DFT results

HSE06 hybrid DFT run on trigonal MgSe3TeZn3 (P3m1, trigonal), -0.5% isotropic strain within the (11-20) plane finished: average volume per atom = 25.3 Å³ per atom
DFT-LDA run on PdIn (Pm-3m), -0.8% uniaxial strain along [110] finished: average volume per atom = 16.8 Å³ per atom
PET-OMat-S (machine-learned potential) run on trigonal CaP2Zn2 (P-3m1, trigonal), +3% isotropic strain within the (0001) plane finished: average volume per atom = 20.2 Å³ per atom; vs experiment: unstrained CaP2Zn2 (P-3m1): volume 19.31 Å³/atom (diffraction)
OFR2 run on cubic N4YZr3 (Pm-3m, cubic) finished: average volume per atom = 12.4 Å³ per atom
GGA-PBEsol run on ZnHg3S2Se2 (C2) finished: average volume per atom = 25.3 Å³ per atom
HSE06 hybrid DFT run on LiNbO3-type MgTiO3 (R3c), +1% biaxial strain in the (10-10) plane finished: average volume per atom = 10.3 Å³ per atom; vs experiment: unstrained MgTiO3 (R-3): volume 10.25 Å³/atom (diffraction)
DFT-LDA run on tetragonal NbW3 (P4/mmm, tetragonal) finished: average volume per atom = 15.7 Å³ per atom
LAK run on cubic AlH6La (Fm-3m, cubic) finished: average volume per atom = 16.0 Å³ per atom
GGA-PBEsol run on Ir3PtAl4 (P4/mmm) finished: average volume per atom = 13.7 Å³ per atom
HSE06 hybrid DFT run on orthorhombic MoRh2Zn (Pmmm, orthorhombic) finished: average volume per atom = 14.0 Å³ per atom
DFT-LDA run on rhombohedral HISeTi (R3m, rhombohedral) finished: average volume per atom = 17.3 Å³ per atom
AFQMC run on cubic Al4N3P (Pm-3m, cubic) finished: average volume per atom = 10.5 Å³ per atom
vdW-DF-cx run on cubic AgCl6Cs2Ir (Fm-3m, cubic) finished: average volume per atom = 25.4 Å³ per atom
HSE06 hybrid DFT run on tetragonal BaS3Ti (P4mm, tetragonal) finished: average volume per atom = 22.4 Å³ per atom; vs experiment: BaS3Ti (P63/mmc): volume 22.92 Å³/atom (diffraction)
r²SCAN+D3(BJ) run on trigonal PtSe2Te2Zr (P3m1, trigonal), uniaxially strained by +1.5% along [11-20] finished: average volume per atom = 25.9 Å³ per atom
PET-OMAD-S (machine-learned potential) run on rhombohedral La2O6SnSr (R-3, rhombohedral) finished: average volume per atom = 16.1 Å³ per atom